Simulation summary

Q: What does r2SCAN meta-GGA give for magnesium oxide (MgO) (P4₂/mnm)?
A: The mean atomic volume is 12 A^3/atom.
In experiments on MgO (Fm-3m), the volume is 9.31 Å³/atom (296 K, diffraction).

Task: estimate the MACE-MPA-0+D3(BJ) (machine-learned potential) result for yttrium scandium indium nitride (YSc₂In₂N₅) (R3̄m) (remark: without LO-TO splitting).
Answer: highest phonon wavenumber at q = 0 (without LO–TO splitting) 551 1/cm

Task: estimate the r2SCAN meta-GGA result for an isolated sheet of tin monoxide (SnO) (+1% uniaxial strain along a shortest lattice vector).
Answer: ionisation energy 5.8 eV

Q: What does SevenNet-0 (machine-learned potential) give for V3Ni (Pm-3n)?
A: The mean atomic volume is 13 A^3/atom.

Task: estimate the PET-OMAD-S (machine-learned potential) result for an isolated sheet of InGaSTe₂ (on the lattice of InSbSTe2).
Answer: min. optical phonon freq. at Γ (imag. as negative) -54.69 1/cm

Q: What does DFT (PBE) give for hafnium molybdenum nitride (Hf₃Mo₂N₅) (Immm)?
A: The E_form is -1.1 eV atom⁻¹.

Task: estimate the PBE+D3(BJ) result for Ga₂SiTe (P3m1) (+2% biaxial strain in the (0001) plane).
Answer: energy relative to the unstrained structure 8.269 meV per atom and mean biaxial stress (tension positive) 2.512 GPa

Q: What does DFT (PBE) give for indium gallium aluminum oxide (InGa₂AlO₆) (R3) (remark: doubtful: it includes the strain energy of another functional's geometry)?
A: The E_form is -2.0 eV atom⁻¹.

Q: What does DFT (PBEsol) give for Gd2GeSi (Amm2) (-1.6% biaxial strain in the (001) plane)?
A: The lattice parameter a is 3.821 angstrom, the b-axis lattice constant is 4.202 angstrom, the lattice constant c is 10.72 angstrom, the calculated density is 8.009 g/cc, the average nearest-neighbor distance is 2.724 angstrom and the minimum distance from Si to its nearest neighbors is 2.521 angstrom.

Q: What does DFT (PBE) give for MnCuCoNi₅ intermetallic (Pmmm)?
A: The magnetic moment per atom is 0.9 μB per atom.

Task: estimate the DFT-LDA result for CdO (F-43m).
Answer: mean atomic volume 16 A^3/atom
When CdO (Fm-3m) is measured, the volume is 12.94 Å³/atom (diffraction).

Q: What does DFT-LDA give for Cs₂LiIrC₆N₆ (Fm3̄m) (+1.2% biaxial strain in the (001) plane) (remark: doubtful)?
A: The direction-averaged hole mass m_h (harmonic mean) is 1.843 m_0.

Q: What does PET-OMat-S+D3(BJ) (machine-learned potential) give for Al4Te2SeS (P3m1) (+1.6% biaxial strain in the (0001) plane)?
A: The energy relative to the unstrained structure is 4.002 meV per atom and the mean biaxial stress (tension positive) is 1.485 GPa.

Task: estimate the DFT (PBE) result for magnesite (MgCO3) (R-3c) (+3% biaxial strain in the (11-20) plane).
Answer: mean atomic volume 10 A^3/atom
Experiment gives unstrained MgCO3 (R-3c) a volume of 9.29 Å³/atom (diffraction).

Task: estimate the r2SCAN meta-GGA result for hafnium tin oxide (HfSnO₄) (P4̄m2).
Answer: mean atomic volume 11 A^3/atom

Task: estimate the rev-vdW-DF2 result for Ca₂SnPI₃ (P4/mmm).
Answer: mean atomic volume 34 A^3/atom